First-principles data

r²SCAN run on tetragonal ordered PbS0.5Se0.5 in P4mm, (1 1 0) facet, d_slab = 18.4 Å finished: surface energy = 0.21 J/m²
PET-OMat-S (machine-learned potential) run on Cd2SSe in Pmc21 finished: formation energy = -0.63 eV per atom
GGA-PBE run on tetragonal zirconium dioxide in P4_2/nmc, (1 0 1) facet, d_slab = 5.9 Å finished: ionization potential = 6.60 eV
GGA-PBEsol run on Cd2Zn3S5 in Cm, neutral S vacancy (site 1 of 5), 30-atom cell, from the pure elements finished: formation energy = 2.12 eV
GGA-PBEsol run on CuAl2-type iron digermanide, (1 0 1) facet, d_slab = 7.5 Å (remark: not the ground state) finished: surface energy = 1.28 J/m²
GGA-PBE run on rhombohedral InGa2AlO6 (indium gallium aluminum oxide) in R3, substitutional Zn impurity at the In site (Zn_In), 1/4 substitution (remark: doubtful) finished: net spin moment of the cell = 1 μB
rev-vdW-DF2 run on trigonal Ge2Al2S5 in P-3m1, two-dimensional (2D) nanosheet, 2-layer (remark: doubtful) finished: density of states within about 0.2 eV of the Fermi level = 0.030 states/eV per atom
GGA-PBE run on WC-type vanadium mononitride, (11-20) facet, d_slab = 8.2 Å finished: work function = 4.08 eV [lab value: VN (Fm-3m): work function = 2.75 eV (thermionic emission)]
GGA-PBEsol run on CsSi in Cmcm, (001) surface, 11.7 Å film finished: work function = 1.68 eV
GGA-PBE run on orthorhombic SnBi2GeO7 in Imma finished: density = 8.229 g/cm³, mean distance to the nearest neighbour = 2.067 Å, lattice constant a = 7.437 Å, lattice constant b = 7.441 Å, lattice constant c = 10.52 Å, mean distance from Sn to its 6 nearest neighbours = 2.095 Å
GGA-PBEsol run on tetragonal LaNi2Si2 (lanthanum nickel silicide) in I4/mmm, (1 0 0) facet, d_slab = 4.1 Å finished: work function = 3.86 eV
GGA-PBE run on GaBAs2 in P-4m2 finished: mean electron effective mass = 0.25 electron masses
LDA run on monoclinic ordered ZrSe1.5S0.5 in Cm, two-dimensional (2D) nanosheet, 1-layer finished: electron affinity = 5.55 eV
LDA run on orthorhombic PdNiSi2 (palladium nickel silicide) in Pmc2_1, (0 1 0) facet, d_slab = 11.7 Å finished: work function = 4.48 eV
GGA-PBEsol run on CuPt-ordered Ga0.5Al0.5As, substitutional Ge impurity at the Al site (Ge_Al), 1/7 substitution finished: lattice constant a = 4.024 Å, lattice constant c = 19.66 Å, mean distance from the doped site to its 4 nearest neighbours = 2.502 Å, change in volume per atom = 0.957 %
HSE06@PBE run on trigonal ordered InSe0.75S0.25 in P3m1 finished: calculated widest gap near the Fermi level = 1.164 eV, calculated gap between filled and empty levels = 1.164 eV
r²SCAN run on TaNbAs4 in Cm finished: shortest distance between two atoms = 2.439 Å
GGA-PBEsol run on AlTi2N MAX phase, substitutional C impurity at the N site (C_N), 1/8 substitution finished: lattice constant a = 2.974 Å, lattice constant c = 13.53 Å, mean distance from the doped site to its 6 nearest neighbours = 2.076 Å, change in volume per atom = 0.670 %
GGA-PBE run on FeSb2 in Pnnm, (010) surface, 9.8 Å film finished: density of states within about 0.2 eV of the Fermi level = 0.776 states/eV per atom, spin polarisation near the Fermi level = -33.73 %, largest spin moment on one atom = 2.015 μB
PET-OMAD-S (machine-learned potential) run on monoclinic ordered Mo0.5W0.5Te2 in C2/m (remark: doubtful: it includes the strain energy of another functional's geometry) finished: formation energy = -0.13 eV per atom
GFN1-xTB (tight binding) run on Si4Ge3C in P-43m, Al substituting for Si, 12.5% Al finished: density of states within about 0.4 eV of the Fermi level = 0.300 states/eV per atom
r²SCAN run on RbLuOS in R3m, (11-20) surface, 5.5 Å film finished: ionization potential = 4.39 eV
GGA-PBE run on rhombohedral Ga5P2As2Sb in R3m, (11-20) facet, d_slab = 8.1 Å finished: ionization potential = 4.95 eV
LDA run on rhombohedral MgZnSn2O6 (magnesium zinc tin oxide) in R3, neutral Sn vacancy (V_Sn) (site 1 of 2), 40-atom supercell finished: net spin moment of the cell = 4 μB, largest spin moment on one atom = 0.540 μB
GGA-PBE run on orthorhombic ordered Hf0.25Zr0.75Al3 in Amm2 (remark: doubtful: it relaxed to a cell whose proportions differ from the given one's by over 8%) finished: density of states within about 0.4 eV of the Fermi level = 0.262 states/eV per atom, energy of mixing from ZrAl3 and HfAl3 in the I4/mmm structure = 0.117 meV/atom
HSE run on TaVO4 in Cmmm finished: largest spin moment on one atom = 1.516 μB
GGA-PBEsol run on rhombohedral CrNbC2 (chromium niobium carbide) in R-3m finished: density of states within about 0.4 eV of the Fermi level = 0.568 states/eV per atom, spin polarisation near the Fermi level = 33.08 %, largest spin moment on one atom = 1.730 μB
HSE06@PBE run on hexagonal cadmium sulphide, (10-10) facet, d_slab = 10.7 Å finished: ionization potential = 6.60 eV [lab value: CdS (P63mc): ionisation energy = 7.26 eV (photoemission)]
MACE-MPA-0 (machine-learned potential) run on Sr2ZrTiO6 in P4mm finished: formation energy = -3.32 eV per atom
r²SCAN run on ZrWC2 (zirconium tungsten carbide), (11-20)-cut slab, roughly 9 angstroms thick, using the ordered phase's crystallographic axes finished: density of states within about 0.2 eV of the Fermi level = 0.472 states/eV per atom
LDA run on orthorhombic Hf2ZrW2N5 (hafnium zirconium tungsten nitride) in Imm2 finished: density of states within about 0.4 eV of the Fermi level = 0.315 states/eV per atom
HSE run on gallium(II) selenide, two-dimensional (2D) nanosheet finished: ionization potential = 6.22 eV